Compound	Symmetry	System	Theory	Remark	Result	experiment
Ge1 Sn1	R-3m, #166	(0001) biaxial strain, ε = +3%	GFN1-xTB (tight binding)	-	volume 29.4 Å³/atom	-
Al1 Pt2	I4/mmm, #139	-	PBE+SOC	doubtful	mean Fermi velocity 7.514 10⁵ m/s	-
S1 Se1 Zn2	P2<sub>1</sub>/m, #11	-	PBE	-	volume 23.3 Å³/atom	-
Pb3 S1 Te2	I4/mmm, #139	I4mm ordering	PET-OMat-S (machine-learned potential)	-	energy relative to the I4/mmm order 0.000 meV/atom	-
trigonal Se	P3<sub>2</sub>21, #154	uniaxial [11-20] strain of -2.25%	rVV10	-	lowest optical phonon at the zone centre (negative if imaginary) 115.9 cm⁻¹	-
Ag3 Au3 Sn2	Pm, #6	sheared by +1.5% between the [001] and [010] axes	PET-OMat-S (machine-learned potential)	-	energy relative to the unstrained cell 0.044 meV/atom; shear stress 0.048 GPa	-
cubic NaMgF<sub>3</sub>	-	-	r²SCAN	doubtful	hole mass (harmonic mean over directions) 2.601 m_e	-
Cd1 Ge4 O10 Zn1	Amm2, #38	-2.4% (001) biaxial strain, out-of-plane dimension fixed	LDA	-	mean electron effective mass 0.24 m_e	-
Nb4 S3 Se5	P3m1, #156	(0001) biaxial strain, ε = +3%	GFN1-xTB (tight binding)	-	volume 17.5 Å³/atom	-
AgSb2AlTe5	P3m1	-	rev-vdW-DF2	-	formation energy -0.16 eV/atom	-
CaIn2Si2	P4mm	-	PBEsol	-	lowest optical phonon at the zone centre (negative if imaginary) 43.69 cm⁻¹	-
rhombohedral YOF	R-3m	started as R-3m	PBEsol	-	energy relative to the P4/nmm structure -11.97 meV/atom	-
Ga8 S1 Se7	Cm, #8	sheared by +1.5% between the [100] and [010] axes	HSE06@PBE	-	calculated band gap 1.57 eV	-
MoSnSi	P3212	-3% biaxial strain in the (0001) plane	MACE-MPA-0 (machine-learned potential)	-	energy relative to the unstrained cell 27.24 meV/atom; mean in-plane stress, positive in tension -10.07 GPa	-
Cl1 Li1	P6<sub>3</sub>mc, #186	(0001) biaxial strain, ε = -2.4%	GW (G0W0@LDA)	-	calculated smallest direct gap 8.976 eV	unstrained Cl1 Li1 (Fm-3m): band gap 9.4 eV
Al2 B1 In1 N4	Pm, #6	-	PBE	-	mean electron effective mass 0.27 m_e	-
Br2 N2 Nb1 Sc1	P-6m2, #187	-	rev-vdW-DF2	-	formation energy -0.96 eV/atom	-
In1 N4 Sc3	Cmmm, #65	(001) biaxial strain, ε = +1.2%	LDA	-	mean electron effective mass 0.26 m_e	-
Br4 Cs6 O1	R-3c, #167	-	HSE06@PBE	-	calculated smallest direct gap 3.156 eV	-
Au4 Ge1 La2 Zn1	R-3m, #166	-	SevenNet-l3i5 (machine-learned potential)	-	formation energy -0.62 eV/atom	-
ScTaO4	P-4m2	-	r²SCAN	doubtful	mean electron effective mass 0.72 m_e	-
Mg3 S1 Se1 Te1	P3m1, #156	-	PBE	without LO-TO splitting	highest zone-center phonon frequency 343 cm-1	-
Co2 Ge2 Ir1 Ni1	P-4m2, #115	-	PBE	-	density 10.49 g/cm³; mean distance to the nearest neighbour 2.393 Å; lattice constant a 3.680 Å; lattice constant c 6.007 Å; mean distance from the Co site to its 13 nearest neighbours 2.837 Å	-
Ga1 S4 V1	Cmmm, #65	-	PBE	-	calculated band gap 0.00 eV	-
Ga2 Se4 Sr1	Cccm, #66	(010) biaxial strain, ε = +1.2%	r²SCAN	-	hole mass (harmonic mean over directions) 0.710 m_e; energy relative to the unstrained cell 1.975 meV/atom; mean in-plane stress, positive in tension 1.005 GPa	-
C2 Ge1 Pb3	Pm, #6	-	r²SCAN+rVV10	-	density of states within about 0.4 eV of the Fermi level 0.189 states/eV per atom	-
CdS	P3121	-	PBEsol	-	formation energy -0.56 eV/atom	CdS (wurtzite, P63mc): formation enthalpy -144.3 kJ/mol (298 K)
Cu1 S1 Se1 V1	Pmm2, #25	(001) biaxial strain, ε = +1%	AM05	-	calculated band gap 0.00 eV	-
Al3 Ga2 In2 Sb7	I-4m2, #119	-	PBE	-	calculated smallest direct gap 0.206 eV	-
chalcopyrite CuInSe<sub>2</sub>	I-42d, #122	(001) biaxial strain, ε = +1%	PBE	-	energy relative to the unstrained cell 0.779 meV/atom; mean in-plane stress, positive in tension 0.568 GPa	-
rhodochrosite (MnCO3)	R-3c	-	PBE	-	calculated smallest direct gap 2.438 eV	-
Ag2 Al1 Cu2	R3m, #160	uniaxial [0001] strain of +2.4%	BLYP	doubtful: the k-mesh, or the interpolation on it, may be too coarse	density of states within about 0.2 eV of the Fermi level 0.291 states/eV per atom	-